BaGe5 in P6/mmm | PBEsol | formation energy from the elements -0.25 eV per atom
Mg2Pt3Si in R-3m | PET-OMat-S (machine-learned potential) | formation energy from the elements -0.81 eV per atom
Th2NiSnN2As2 in P-4m2 | PBEsol | near-Fermi-level density of states (DOS, window half-width ≈ 0.2 eV) 0.180 states/eV per atom
palladium platinum carbide Pd2PtC2 in C2, #5, (010) in-plane biaxial strain of -3% | r2SCAN | near-Fermi-level density of states (DOS, window half-width ≈ 0.2 eV) 0.393 states/eV per atom | ΔE vs. the undeformed cell 13.05 meV/atom | mean in-plane stress σ_∥ (positive = tensile) -6.040 GPa
Li2 S1 Se3 Ta2 in P3m1, #156 | r2SCAN | formation energy from the elements -1.22 eV per atom
As3AuO6 in C2/m, at 2 GPa | HSE06 | strong-absorption edge at α = 10 × 10⁴ cm⁻¹ 3.886 eV | reflectance at 589 nm 14.66 % | RI at 589 nm 2.241 | optical constant k at λ = 589 nm 0.000 | RI at 193 nm 2.251 | optical constant k at λ = 193 nm 1.018
ScAl3N4 in R3m, on the lattice of GaAl3N4 | PBEsol | elastic modulus C11 360.8 GPa | elastic modulus C12 176.3 GPa | elastic modulus C13 138.3 GPa | elastic modulus C33 449.7 GPa | elastic modulus C44 -8.97 GPa
Ta2Fe3Co intermetallic in R-3m, #166, all spins aligned parallel | PBEsol | near-Fermi-level density of states (DOS, window half-width ≈ 0.2 eV) 1.313 states/eV per atom | maximum local spin moment 1.093 Bohr magnetons
Ti2N2Se in P63/mmc | LDA | formation energy from the elements -1.85 eV per atom
wurtzite-stannite Cu2HgGeS4 in Pmn21, #31, at 4 gigapascals | HSE06 | lattice parameter a 7.614 Å | lattice parameter b 6.459 Å | c-axis lattice parameter 6.246 Å | mass density 5.715 g cm⁻³ | nearest-neighbor distance averaged over all atoms 2.263 Å | shortest Ge–neighbor distance in the first coordination shell 2.208 Å; vs observed: Cu2HgGeS4 (Pmn21): a = 7.688, b = 6.556, c = 6.314 Å (X-ray powder diffraction, on the paper's own axes); Cu2HgGeS4 (high-temperature orthorhombic, Pmn21) at ambient pressure: density 5.5185 g/cm³ (calculated from X-ray cell)
Fe4 S1 Sb4 Se3 in P1, #1, at 10 gigapascals | PET-OMAD-S (machine-learned potential) | cell volume per atom 16.0 Å³ per atom
Co2AgCu intermetallic in Cm, #8 | SevenNet-l3i5 (machine-learned potential) | transverse elastic wave velocity in the polycrystal 2.294 km/s | θ_D from the mean sound velocity 326.1 K
I2 O1 Se1 in P21/m, #11, lattice parameters set to SOI2 values | LDA | effective mass of electrons 0.31 m_e
hexagonal rubidium hexafluoromanganate(IV), AFM stacking of FM (0001) layers | r²SCANh | magnetic moment per atom 0.00 μB per atom
lithium scandium telluride LiScTe2 in Pnnm, #58 | PBEsol | calculated band-gap energy 0.34 eV
BaGaBO4 in Pnma, on the lattice of PbGaBO4 | revTPSS | effective mass of electrons 0.52 m_e